Computed values

We ran PW91 on KLaSn2O6 (space group P4/mmm) (+2.4% biaxial strain in the (001) plane, other dimensions held) and found that its calculated minimum direct band gap is 1.330 eV.
We ran MACE-MPA-0 (machine-learned potential) on barium lead arsenide (Ba2PbAs2) (space group Cmc2_1) and found that its cell volume per atom is 35 Å³/atom.
When rubidium nitride (RbN2) (space group I4/mmm) (+1.5% biaxial strain parallel to (100), zero out-of-plane strain) is calculated with PET-OMat-S (machine-learned potential), the strain energy Es is 1.864 meV atom⁻¹ and the mean in-plane normal stress in the tension-positive convention is 0.802 GPa.
We ran MEAM (force field) on the Mn-Fe-Ni compound MnFe2Ni9 (space group P-3m1) and found that its GH is 82.37 GPa, its E_Hill is 214.7 GPa, its C11 is 303.9 GPa, its C12 is 126.0 GPa, its C13 is 113.1 GPa and its C33 is 321.4 GPa.
When ordered Ge0.75Sn0.25 (space group P-4m2) is calculated with PET-OMAD-S (machine-learned potential), the GH is 28.09 GPa, the E_Hill is 71.89 GPa, the C11 is 95.96 GPa, the C12 is 25.52 GPa, the C13 is 41.78 GPa and the C33 is 79.34 GPa.
When iron rhodium nitride (Fe3RhN) (space group Pm-3m) (+0.8% biaxial strain parallel to (111)) is calculated with DFT (r2SCAN), the electronic DOS in a window of about ±0.2 eV centered on the Fermi energy is 0.643 states/eV per atom, the spin polarisation near the Fermi level is -78.29 % and the maximum local spin moment is 2.923 μ_B.
When SnSiO4 (space group P2) (-1.5% uniaxial strain along [100]) is calculated with rigid-ion Morse (force field), the cell volume per atom is 15 Å³/atom.
In the lab, Ni3Ge (Pm-3m) shows a C11 of 263 GPa (L12), a C12 of 143 GPa (single crystal) and a C44 of 103 GPa (single crystal). When L12 Ni3Ge is calculated with DFT (LDA), the ⟨vF⟩ is 1.662 10⁵ m/s, the GH is 105.7 GPa, the E_Hill is 277.2 GPa, the C11 is 353.6 GPa, the C12 is 189.6 GPa and the C44 is 125.4 GPa.
We ran SevenNet-l3i5 (machine-learned potential) on BaPbTi2O6 (space group P4mm) and found that its cell volume per atom is 13 Å³/atom.
When NiPt (disordered, Fm-3m) is measured, the saturation moment per atom is 0.25 μB (disordered, vibrating sample magnetometer). We ran WC on NiPt (space group R-3m) and found that its magnetic moment is 0.5 μB per atom.
When a sheet of GaSe is calculated with HSEsol, the electron affinity (EA) is 3.6 eV.
We ran hybrid DFT (HSE06) on lanthanum scandium tantalum sulfide (LaScTa2S8) (space group Cm) and found that its calculated minimum direct band gap is 1.694 eV.
We ran PBE+U on calcium rhodium chromium oxide (Ca6RhCr3O12) (space group R-3) and found that its unit-cell parameter a is 9.222 Å and its lattice parameter c is 10.82 Å.
When Ta2SiC (space group P4/mmm) is calculated with PET-OMAD-S (machine-learned potential) (remark: without LO-TO splitting), the highest-frequency Γ mode without LO–TO splitting is 504 cm-1.
We ran DFT (PBE) on zirconium ruthenium nitride (Zr3RuN4) (space group P-6m2) and found that its electronic DOS in a window of about ±0.2 eV centered on the Fermi energy is 0.563 states/eV per atom.
We ran PET-OMAD-S+D3(BJ) (machine-learned potential) on cadmium mercury zinc sulfide (Cd2HgZnS4) (space group P3m1) (P3m1 ordering, 40% unlike pairs) and found that its energy measured from that of the P3m1 ordering with an unlike-pair fraction of 20% is 1.079 meV atom⁻¹.